1. ScZrNi2Sb2 (I-42d): hybrid DFT (HSE06) calculated band gap with spin-orbit coupling 0.00 eV
2. Ag3In(AsO4)2 (C2/m): DFT (r2SCAN) bulk over shear modulus 5.25, longitudinal sound speed 4.41 km/s, transverse sound speed 1.72 km/s, mean sound speed 1.95 km/s, Debye temperature 244 K, minimum lattice thermal conductivity 0.77 W/(m K)
3. YSc2MgZn4 (R-3m): DFT (r2SCAN) states at the Fermi level per eV per atom of its element (Y 4d) 1.30, states at the Fermi level per eV per atom of its element (Sc 3d) 1.14, states at the Fermi level per eV per atom of its element (Zn 3d) 0.014
4. CuSeO4 (P21/m): DFT (r2SCAN) Neel temperature 55 K, mean field temperature 72 K, Curie Weiss temperature -44 K, magnon bandwidth 45 meV, fastest magnon speed 17 km/s, slowest magnon speed 8.8 km/s; vs observed: CuSeO4 (Pnma): Néel temperature = 34 K (on a powder)
5. Ho3Pt2Ga9 (Immm): DFT (r2SCAN) reflectance (450 nm) 56 %, reflectance (550 nm) 56 %, reflectance (633 nm) 57 %, reflectance (650 nm) 57 %
6. CeUVO6 (P-31c): r2SCAN+U magnetisation 0.27 T
7. ordered Hg0.25Cd0.75Se (P-43m): r2SCAN+rVV10 electrons per atom (filled shells, Hg 5d) 10, band centre from the valence band top (filled shells, Hg 5d) -6.28 eV, electrons per atom (filled shells, Cd 4d) 10, band centre from the valence band top (filled shells, Cd 4d) -7.97 eV, electrons per atom (filled shells, Se 4p) 5.1, band centre from the valence band top (filled shells, Se 4p) -2.12 eV
8. hcp Zn: DFT (r2SCAN) permittivity at 633 nm (ε1) -14, permittivity at 633 nm (ε2) 58
9. CrPd5 (P-62m): DFT (r2SCAN) (remark: metallic, and in good metals electrons carry most of the heat) electronic thermal conductivity by Wiedemann Franz at 300 K (PBEsol) 12 W/(m K), bulk over shear modulus 4.42, longitudinal sound speed 4.51 km/s, transverse sound speed 1.88 km/s, mean sound speed 2.13 km/s, Debye temperature 258 K, minimum lattice thermal conductivity 0.76 W/(m K)
10. C13H22N2O2 (P-1): r2SCAN+rVV10 calculated least direct gap 5.01 eV
11. B2 USb: r2SCAN+rVV10 (remark: metallic, and in good metals electrons carry most of the heat) bulk over shear modulus 2.51, longitudinal sound speed 3.41 km/s, transverse sound speed 1.74 km/s, mean sound speed 1.95 km/s, Debye temperature 195 K, minimum lattice thermal conductivity 0.44 W/(m K)
12. La2Ir4AlSi3 (P-4m2): DFT (r2SCAN) plasma frequency 3.87 eV, rms Fermi velocity 4.05 ×10⁵ m/s, resistivity times mean free path 14.4 ×10⁻¹⁶ Ω m², lowest plasma frequency 2.78 eV, highest plasma frequency 4.31 eV, resistivity times mean free path along best axis 11.9 ×10⁻¹⁶ Ω m²
13. ScMgHf (P4/nmm): DFT (r2SCAN) mean Bader charge (Sc) 1.04 e, mean Bader charge (Mg) -0.32 e, mean Bader charge (Hf) -0.71 e
14. MnPdGe (Pnma): DFT (r2SCAN) largest spin moment within a sphere 3.95 μB, best other order less best altermagnet -49 meV per magnetic atom
15. TiPd2Bi (P4/mmm): DFT (r2SCAN) quadrupole coupling size (Pd) 104 MHz, highest NQR line (Pd) 31.1 MHz, field gradient Vzz (Bi) -32.4 ×10²¹ V/m², field gradient's asymmetry (Bi) 0.00, quadrupole coupling size (Bi) 331 MHz, highest NQR line (Bi) 55.2 MHz
16. ScAgSn (P-62m): DFT (r2SCAN) shear modulus 42.0 GPa, Young's modulus 108 GPa, Poisson ratio 0.29, density 7.05 g/cm³, hydrostatic bulk modulus 87.0 GPa, universal anisotropy index 0.17
17. RbH3As4O12 (P1): DFT (r2SCAN) electron mass (at 14° from a) 0.48 m_e, electron mass (at 12° from [01−1]) 0.59 m_e, electron mass (at 15° from [111]) 0.72 m_e
18. MgTi2Pt9 (P4/mmm): DFT (r2SCAN) elastic constant (C11) 351 GPa, elastic constant (C12) 183 GPa, elastic constant (C13) 183 GPa, elastic constant (C33) 347 GPa, elastic constant (C44) 127 GPa, elastic constant (C66) 130 GPa
19. Tl2CuICl3 (Immm): r2SCAN+rVV10 net moment 0.00 μB/atom
20. cubic Sc3In: DFT (r2SCAN) net moment 0.47 μB/atom; vs observed: Sc3In (P63/mmc): saturation moment per atom = 0.038 μB (approximate)
21. PbCu2(AsO4)(OH)3·2H2O (P21/c): r2SCAN+rVV10 net moment 0.00 μB/atom
22. PuB2O6 (C2): r2SCAN+rVV10 calculated band gap 1.36 eV
23. NaZnCrF6 (P-31c): hybrid DFT (HSE06) sizes of the largest moments within atomic spheres (Cr) 2.44 μB
24. alpha-SnF2 (C2/c): hybrid DFT (HSE06) calculated band gap 3.94 eV